Computed values

tetragonal Ag1 C2 Cs1 [P4_2/mmc] was studied in r²SCAN+D3(BJ), where its volume equals 29.4 A^3/atom.

PbReF6 [R-3m] was studied in r2SCAN meta-GGA, where its volume equals 13.8 A^3/atom.

Sr2RuMnO6 [P4/mbm] was studied in r2SCAN meta-GGA, where its volume equals 11.8 A^3/atom.

Within BEEF-vdW, orthorhombic Co1 Ga1 Ge1 [Pnma] ((001)-plane biaxial strain: -1.5%) is found to have a volume of 15.0 A^3/atom.

orthorhombic Al4 Nb1 Pt2 W2 [C222] (at p = 4 GPa) was studied in HSE06 hybrid DFT, where its volume equals 15.1 A^3/atom.

Within DFT-LDA, rhombohedral BaNiF6 (barium hexafluoronickelate(IV)) [R-3m] is found to have a volume of 12.5 A^3/atom.

Within DFT (PBEsol), tetragonal ordered Sr2Zn0.5Cd0.5Si2OS6 [P-4] (+2% [100] uniaxial strain) is found to have a volume of 22.5 A^3/atom.

C28H24N2O4S4 [P-1] (at 0.5 GPa) was studied in HSE06+D3(BJ), where its volume equals 9.8 A^3/atom. Measurements on C28H24N2O4S4 (P-1) at ambient pressure find a volume of 10.78 Å³/atom (296 K, diffraction).

Within DFT (PBEsol), rock-salt LiCl [Fm-3m] is found to have a volume of 16.2 A^3/atom. Measurements on LiCl (Fm-3m) find a volume of 17.00 Å³/atom (diffraction).

Within GFN1-xTB (tight binding), cubic titanium disulphide [Fd-3m] ((110)-plane biaxial strain: -1%) is found to have a volume of 18.5 A^3/atom. In the lab, unstrained TiS2 (C2/m) shows a volume of 39.12 Å³/atom (diffraction).

zinc-blende cadmium(II) selenide [F-43m] ((110)-plane biaxial strain: +2.4%) was studied in HSE06 hybrid DFT, where its volume equals 29.8 A^3/atom. Measurements on unstrained CdSe (P63mc) find a volume of 28.05 Å³/atom (diffraction).

orthorhombic Ga5 Mn3 [Pmmm] was studied in DFT (PBEsol), where its volume equals 13.7 A^3/atom.

Within HSE03, Ni2CuSn [Fm-3m] is found to have a volume of 13.0 A^3/atom. Experiment gives it a volume of 13.05 Å³/atom (diffraction).

Within HISS, hexagonal Ni7 Si1 [P-6m2] (remark: doubtful: the cell isn't fully relaxed) is found to have a volume of 11.5 A^3/atom.

Within HSE06+D3(BJ), triclinic C6H14N2O10 [P-1] is found to have a volume of 8.5 A^3/atom. In experiments on it, the volume is 8.50 Å³/atom (93 K, diffraction).

Within WC, B2 NiTi [Pm-3m] (at 8 GPa) is found to have a volume of 12.6 A^3/atom. As measured, NiTi (P21/m) at ambient pressure has a volume of 13.68 Å³/atom (diffraction).

A15 Mo3Pt (at p = 5 GPa) was studied in LAK, where its volume equals 15.8 A^3/atom. As measured, Mo3Pt (Pm-3n) at ambient pressure has a volume of 15.50 Å³/atom (diffraction).

triclinic Cu1 In1 Mg2 Se4 [P1] (Cm ordering, 46% unlike pairs) was studied in MACE-MPA-0 (machine-learned potential), where its volume equals 26.2 A^3/atom.

α′-Ag3In [Pm-3m] (+1.2% [111] uniaxial strain) was studied in DFT (PBEsol), where its volume equals 17.8 A^3/atom. As measured, unstrained Ag3In (Pm-3m) has a volume of 17.79 Å³/atom (diffraction).

PbSnTe2 [P4/mmm] was studied in DFT-LDA, where its volume equals 31.2 A^3/atom.

monoclinic Bi2 Co1 Cu4 Pd5 [Cm] was studied in DFT (PBEsol), where its volume equals 15.0 A^3/atom.

Within r²SCAN+D3(BJ), V2MoTe6 [C2/m] (+0.75% uniaxial strain along [100]) is found to have a volume of 25.1 A^3/atom.

monoclinic Ag1 Al6 Ni1 Rh4 [C2/m] was studied in DFT (PBEsol), where its volume equals 13.4 A^3/atom.

monoclinic Fe1 Ir1 Mn4 Ta2 [Pm] was studied in r2SCAN meta-GGA (remark: not the ground state; doubtful), where its volume equals 14.6 A^3/atom.

rhombohedral ZnSnN2 (zinc tin nitride) [R3m] (initial symmetry R3m) was studied in r²SCAN+D3(BJ), where its volume equals 13.5 A^3/atom.

triclinic ordered AuBTe0.25S0.25Se1.5 [P1] was studied in HSE06 hybrid DFT, where its volume equals 19.0 A^3/atom.

Within rVV10, AgNCO [Cmcm] is found to have a volume of 15.3 A^3/atom.

full-Heusler MnCo2Si was studied in TPSS, where its volume equals 10.8 A^3/atom. In experiments on MnCo2Si (Fm-3m), the volume is 11.09 Å³/atom (diffraction).

RbLiHfF6 [P312] was studied in vdW-DF-C09, where its volume equals 16.9 A^3/atom.

hexagonal Al3 Hf3 Pt1 Rh2 [P-62m] was studied in MS-B86bl, where its volume equals 17.0 A^3/atom.

tetragonal ordered PbSn0.5Si0.5Sb2 [I-4] (at p = 3 GPa) was studied in HSE06 hybrid DFT, where its volume equals 26.4 A^3/atom.

tetragonal Ag4 Ca5 Pd1 [P4/mmm] (+1% [100] uniaxial strain) was studied in r2SCAN meta-GGA, where its volume equals 24.4 A^3/atom.